Calculated properties

According to PBE, Mg₆ZnS₇ (R3̄m) has a cell volume per atom of 17.7 Å³/atom.
At the LDA level, TeSO₆ (R3̄) (at 1.5 GPa) shows a cell volume per atom of 9.1 Å³/atom.
According to PBE+D3, Al4TeSeS2 (P3m1) (+1.5% biaxial strain in the (0001) plane) has a cell volume per atom of 25.4 Å³/atom.
According to r2SCAN, ditungsten carbide (Pnnm) has a cell volume per atom of 12.5 Å³/atom.
In experiments on AlN (P63mc), the volume is 10.43 Å³/atom (diffraction). According to vdW-DF-C09, aluminum nitride has a cell volume per atom of 10.6 Å³/atom.
When GdPd (Cmcm) is measured, the volume is 22.41 Å³/atom (diffraction). According to PBEsol, GdPd (Cmcm) has a cell volume per atom of 22.1 Å³/atom.
At the MACE-MPA-0 (machine-learned potential) level, Ni2MnGa (I4/mmm) (-3% uniaxial strain along [100]) shows a cell volume per atom of 12.1 Å³/atom.
In experiments on MnPt (P4/mmm), the volume is 14.66 Å³/atom (diffraction). According to PET-OMat-S (machine-learned potential), platinum manganese (P4/mmm) (remark: not the ground state) has a cell volume per atom of 15.0 Å³/atom.
According to rev-vdW-DF2, Ge₂Ga₂S₅ (P3̄m1) has a cell volume per atom of 19.4 Å³/atom.
According to PBEsol, MnNiSe2 (P-3m1) has a cell volume per atom of 15.8 Å³/atom.
At the PBEsol level, Pt₂ZrGeN₄ (Cm) shows a cell volume per atom of 13.4 Å³/atom.
Experiment gives Si3N4 (P63/m) a volume of 10.39 Å³/atom (150 K, diffraction). According to GFN1-xTB (tight binding), beta-silicon nitride has a cell volume per atom of 11.3 Å³/atom.